Calculated properties

- rhombohedral ScGaO3 in R32, +2.4% biaxial strain in the (0001) plane: PBE volume 11.3 Å^3/atom
- tetragonal Ti2CN in P4/mmm: PET-OMat-S (machine-learned potential) volume 9.9 Å^3/atom
- cubic ordered In0.75Ga0.25P in P-43m, -3.6% uniaxial strain along [110]: PBEsol volume 23.6 Å^3/atom
- tetragonal Ba2ZrTiO6 in P4/mmm, at 8 GPa: PET-OMat-S (machine-learned potential) volume 13.5 Å^3/atom
- tetragonal CsLaNb2O7 in P4/mmm: PBEsol volume 15.4 Å^3/atom [expt.: volume 15.49 Å³/atom (296 K, diffraction)]
- rhombohedral Bi2FeAlO6 in R3, +0.75% uniaxial strain along [0001]: PBEsol (remark: not the ground state) volume 11.8 Å^3/atom
- Pt2Mo-type VNi2 in Immm: PBEsol volume 11.0 Å^3/atom [expt.: volume 11.57 Å³/atom (diffraction)]
- rhombohedral Sc2InAlN4 in R-3m, +1.2% biaxial strain in the (0001) plane: PET-OMat-S+D3(BJ) (machine-learned potential) volume 11.0 Å^3/atom
- BaCdAsF in P4/nmm, +3% uniaxial strain along [001]: PBEsol volume 22.9 Å^3/atom
- orthorhombic KBiHf2O6 in Amm2, +4.5% biaxial strain in the (001) plane: PBE volume 15.2 Å^3/atom
- hexagonal NbFeB in P-62m: PBEsol volume 10.7 Å^3/atom [expt.: volume 11.22 Å³/atom (diffraction)]
- monoclinic ordered W0.25Mo0.75O3 in Pm: rev-vdW-DF2 volume 12.7 Å^3/atom
- trigonal WNbS4 in P-3m1: vdW-DF-cx volume 18.2 Å^3/atom
- rhombohedral PbCd3Te4 in R3m: PET-MAD-S 1.6 (machine-learned potential) volume 37.9 Å^3/atom
- triclinic Fe3WO6 in P-1: PBE+U volume 12.0 Å^3/atom
- orthorhombic In2GaAl4P7 in Imm2: GFN1-xTB (tight binding) volume 22.8 Å^3/atom
- monoclinic Hf2Zr5N7 in C2/m, +1.2% biaxial strain in the (010) plane: PBEsol volume 11.9 Å^3/atom
- rhombohedral ordered In0.8Ga0.2Bi in R3m: PBE volume 38.9 Å^3/atom
- ZrNbSi4 in P2/c: SevenNet-0 (machine-learned potential) volume 15.7 Å^3/atom
- trigonal MgCd2ZnS4 in P3m1, +1.5% biaxial strain in the (0001) plane: PET-OMAD-S (machine-learned potential) volume 23.2 Å^3/atom
- rhombohedral cuprous oxide in R-3m, +1.2% uniaxial strain along [1-100]: PET-OMAD-S (machine-learned potential) volume 21.3 Å^3/atom [expt.: unstrained Cu2O (Pn-3m): volume 12.96 Å³/atom (diffraction)]
- Li2AgBi in Cmcm: MACE-MPA-0 (machine-learned potential) volume 21.7 Å^3/atom [expt.: Li2AgBi (F-43m): volume 19.10 Å³/atom (diffraction)]
- Rb2Pd3Se4 in Fddd, -0.5% uniaxial strain along [010]: PBEsol volume 26.2 Å^3/atom
- tetragonal Fe2CoNi2 in I4mm: MACE-MPA-0 (machine-learned potential) volume 11.4 Å^3/atom
- Ni7Al2Ge2 in P-6m2, -2.25% biaxial strain in the (0001) plane: MACE-MPA-0 (machine-learned potential) volume 12.1 Å^3/atom
- orthorhombic indium(I) bromide in Cmcm: r²SCAN volume 32.6 Å^3/atom [expt.: volume 32.67 Å³/atom (diffraction)]
- trigonal TiMoSeS in P3m1: PBEsol volume 15.2 Å^3/atom
- hexagonal TiMoS4 in P-6m2, -1.5% biaxial strain in the (0001) plane: r2SCAN+D3(BJ) volume 18.0 Å^3/atom
- tetragonal SmNiFeSn2 in I-4m2, at 4 GPa: MACE-MPA-0 (machine-learned potential) volume 19.6 Å^3/atom
- Ag5Cl3I2 in Immm, +3% biaxial strain in the (001) plane: PET-OMat-S (machine-learned potential) volume 25.4 Å^3/atom
- In4P2AsSb in R3m, -0.8% biaxial strain in the (0001) plane: PET-MAD-S 1.6 (machine-learned potential) volume 28.2 Å^3/atom
- monoclinic ZrTa4C5 in C2/m: PET-MAD-S 1.6 (machine-learned potential) volume 11.5 Å^3/atom